Computed values

Compound  Space group  System  Method  Result  expt.
Sn4SSe3  R-3m  -2.4% uniaxial strain along [1-100]  r2SCAN meta-GGA  frequency of the lowest Γ-point optical mode (negative values denote imaginary frequencies) -59.53 1/cm  -
F5HgRb2  P4/mmm, tetragonal  -  DFT (PBEsol)  frequency of the lowest Γ-point optical mode (negative values denote imaginary frequencies) 11.51 1/cm  -
open-framework silicon (Si24)  -  (010) plane strained biaxially by +1%  DFT (PBEsol)  frequency of the lowest Γ-point optical mode (negative values denote imaginary frequencies) 57.51 1/cm  -
AgLiO4Sr2  P4/mmm, tetragonal  uniaxial strain ε = +3% along [001]  rVV10  frequency of the lowest Γ-point optical mode (negative values denote imaginary frequencies) 86.80 1/cm  -
NbPt6Ga  P4/mmm  -  DFT (PBEsol)  frequency of the lowest Γ-point optical mode (negative values denote imaginary frequencies) 78.34 1/cm  -
AuPd3  I4/mmm, tetragonal  (100) plane strained biaxially by -0.75%  EAM (force field)  frequency of the lowest Γ-point optical mode (negative values denote imaginary frequencies) 112.8 1/cm  -
ordered In0.8Ga0.2As  Imm2, orthorhombic  uniaxial strain ε = -3% along [100]  vdW-DF2  frequency of the lowest Γ-point optical mode (negative values denote imaginary frequencies) 35.86 1/cm  -
W3MoSe8  P-6m2  -  r2SCAN+rVV10  frequency of the lowest Γ-point optical mode (negative values denote imaginary frequencies) 15.26 1/cm  -
TaSnSSe3  P3m1  -  rev-vdW-DF2  frequency of the lowest Γ-point optical mode (negative values denote imaginary frequencies) 22.86 1/cm  -
InSnSb  P3m1  +0.75% uniaxial strain along [0001]  r2SCAN meta-GGA  frequency of the lowest Γ-point optical mode (negative values denote imaginary frequencies) 74.27 1/cm  -
V4Mo  R-3m  -  DFT (PBEsol)  frequency of the lowest Γ-point optical mode (negative values denote imaginary frequencies) 213.3 1/cm  -
zinc orthostannate  I41/amd, tetragonal  at 9 GPa  r2SCAN meta-GGA  frequency of the lowest Γ-point optical mode (negative values denote imaginary frequencies) -100.2 1/cm; average high-frequency dielectric constant 4.744; isotropically averaged refractive index n(λ → ∞) 2.178  Zn2SnO4 (Fd-3m): electronic permittivity 4.13 (film, optical reflectance); Zn2SnO4 (Fd-3m) at ambient pressure: refractive index 2